Benchmark for Ba2As2Se5 (P21)

### Band gap
| source | value | notes |
|---|---|---|
| lab | 1.45 eV | monoclinic Ba2As2Se5 type, powder, diffuse reflectance |
| DFT-r2SCAN | 1.33 eV | calculated |
| GW (G0W0@HSE06) | 2.07 eV | calculated |
| r2SCAN+rVV10 | 1.24 eV | calculated |
| DFT-HSE06 | 1.65 eV | calculated |

### Volume
| source | value | notes |
|---|---|---|
| lab | 29.21 Å³/atom | 293 K, diffraction |
| r2SCAN+rVV10 | 29.15 Å³/atom | calculated |
| DFT-r2SCAN | 30.1 Å³/atom | calculated |